Computed values

Crystal  Theory  Mean atomic volume [Å3/atom]  observed
PbCl2-type thorium disulphide  r2SCAN  22.6  volume 22.29 Å³/atom (diffraction)